Simulation summary

HfO2 (I4/m) was studied in HSE03, where its theoretical bandgap equals 5.32 eV. Experimentally, HfO2 (amorphous) has a band gap of 5.7 eV (electron energy loss spectroscopy).

Within r²SCAN+D3(BJ), rorisite (CaFCl) (P4/nmm, No. 129) (remark: without LO-TO splitting) is found to have a top zone-centre optical mode of 354 cm-1.

VTaSi2 (Pmmm, No. 47) was studied in LDA, where its E_f equals -0.30 eV atom⁻¹.

Within PET-MAD-S 1.6 (machine-learned potential), Ag3Cu3Bi2 (Pmm2, No. 25) (+3% (001) biaxial strain) is found to have an E(ε) − E(0) of 5.229 meV per atom and an average in-plane stress (σxx + σyy)/2 (tensile > 0) of 1.446 GPa.

hcp nickel (P6_3/mmc, No. 194) was studied in LDA, where its volume per atom equals 10.1 A^3/atom. In the lab, Ni (Fm-3m) shows a volume of 10.94 Å³/atom (diffraction).

AgSrLaTeO6 (F-43m) was studied in PBE+D3 (remark: doubtful: the gap is so narrow that the bands may be crossed or inverted), where its theoretical bandgap equals 0.08 eV.

MgCdSnGeO6 (R3, No. 146) (uniaxial strain ∥ [1-100]: +2%) was studied in r²SCAN, where its mh* (harmonic average over directions) equals 1.957 m₀.

Sr2HfTiO6 (P4/mmm, No. 123) was studied in GGA-PBE (remark: doubtful: it includes the strain energy of another functional's geometry), where its E_f equals -3.27 eV atom⁻¹.

BaHg2Si2Se7 (Pc, No. 7) (+1% (001) biaxial strain) was studied in GGA-PBEsol, where its volume per atom equals 29.1 A^3/atom.

Within HSE06@PBE, cesium hexabromoselenate (Cs2SeBr6) (Fm-3m, No. 225) (uniaxial strain ∥ [111]: -2.4%) is found to have a theoretical lowest direct bandgap of 3.058 eV.

Within GGA-PBEsol, Y2O2Se (I4/mmm) is found to have a unit-cell edge length a of 3.782 Å, a lattice constant c of 11.94 Å, a density ρ of 5.616 g cm⁻³ and a mean nearest-neighbour distance of 2.410 Å.

Within GGA-PBEsol, a 2D form of InGa5Te6 is found to have an electron effective mass of 0.36 m₀.

rock-salt gallium(III) arsenide was studied in PET-MAD-S 1.6 (machine-learned potential), where its E_f equals -0.03 eV atom⁻¹. In the lab, GaAs (F-43m) shows a formation enthalpy of -71 kJ/mol (298 K).

W3MoO12 (I4mm, No. 107) was studied in GGA-PBEsol, where its unit-cell edge length a equals 7.524 Å, its lattice constant c equals 7.877 Å, its density ρ equals 6.252 g cm⁻³, its mean nearest-neighbour distance equals 1.826 Å, its minimum first-shell coordination distance d_min of O equals 1.734 Å and its maximum distance from O to its first-shell neighbors equals 1.904 Å.

calcium sulphate (CaSO4) (F-43m, No. 216) was studied in HSE06@PBE, where its theoretical bandgap equals 6.68 eV.

alpha-quartz silicon dioxide (+1.5% (0001) biaxial strain) was studied in LDA, where its theoretical bandgap equals 5.54 eV. Measurements on unstrained SiO2 (quartz, P3121) find a band gap of 9.0 eV (approximate).

Within GGA-PBE, InGa2Al2Sb5 (Cm, No. 8) (+1.6% (010) biaxial strain) is found to have a theoretical bandgap of 0.00 eV.

TiVO4 (I-4m2, No. 119) (starting from the I-4m2 structure) was studied in GGA-PBE, where its DOS within ~0.2 eV of EF equals 0.547 states/eV per atom, its spin polarization near EF equals 95.22 % and its largest single-site spin moment (m_max) equals 0.786 μ_B.

In4TeSe2S (R3m) (-0.75% biaxial strain in the (0001) plane) was studied in PBE+D3(BJ), where its (0001) out-of-plane strain equals 0.581 %.

TaNb3Sb4 (Fdd2, No. 43) was studied in MACE-MPA-0+D3(BJ) (machine-learned potential), where its bulk modulus K equals 167 GPa.

TiHfCN (R3m, No. 160) (uniaxial strain ∥ [1-100]: +1.2%) was studied in GGA-PBE, where its DOS within ~0.2 eV of EF equals 0.310 states/eV per atom, its Fermi velocity averaged over the Fermi surface equals 6.338 10⁵ m/s, its E(ε) − E(0) equals 2.176 meV per atom and its tension-positive uniaxial stress equals 5.145 GPa.

Sn2PbSi (P2_1/m, No. 11) was studied in MACE-MPA-0 (machine-learned potential), where its volume per atom equals 33.0 A^3/atom.

Within WC, Ti3V2N5 (R-3m, No. 166) (P = 5 GPa) is found to have a theoretical bandgap of 0.00 eV.

Ba2LaNbO6 (C2/m, No. 12) (-3% (100) biaxial strain) was studied in LDA (remark: doubtful), where its mh* (harmonic average over directions) equals 3.203 m₀.

Within LDA, Mo12Pt2AgAl (P2/m, No. 10) (-3% biaxial strain in (010), no Poisson relaxation) is found to have a DOS within ~0.4 eV of EF of 0.769 states/eV per atom.

A 2D form of Zr2S3Se (constrained to the Sn2S3Se lattice) was studied in GGA-PBEsol, where its valence band maximum below the vacuum level equals 6.08 eV.

HfW2MoN4 (P-3m1, No. 164) (+1.5% (10-10) biaxial strain) was studied in r²SCAN, where its DOS within ~0.2 eV of EF equals 0.344 states/eV per atom, its E(ε) − E(0) equals 10.22 meV per atom and its average in-plane stress (σxx + σyy)/2 (tensile > 0) equals 10.43 GPa.

CdHgZn3S5 (R3m, No. 160) (-0.75% (11-20) biaxial strain) was studied in SevenNet-0 (machine-learned potential), where its volume per atom equals 22.5 A^3/atom.

aluminum arsenide (AlAs) was studied in GGA-PBE, where its ⟨ε∞⟩ equals 9.534, its n_avg (long-wavelength limit, mean over directions) equals 3.088 and its linear birefringence (e-ray index minus o-ray index) equals 0.000. When it is measured, the electronic permittivity is 8.16 and the refractive index is 3.2 (sphalerite, at 540 nm).

CaPbSn2O6 (Pmm2, No. 25) was studied in r²SCAN (remark: doubtful: it includes the strain energy of another functional's geometry), where its E_f equals -1.99 eV atom⁻¹.

Within GGA-PBEsol, Ga4PAsSb2 (Cm) (-1.6% biaxial strain in the (001) plane) is found to have a maximum distance from As to its first-shell neighbors of 2.457 Å and a (001) out-of-plane strain of 1.204 %.

Sn7Si (P-43m, No. 215) was studied in r²SCAN+rVV10, where its volume per atom equals 32.8 A^3/atom.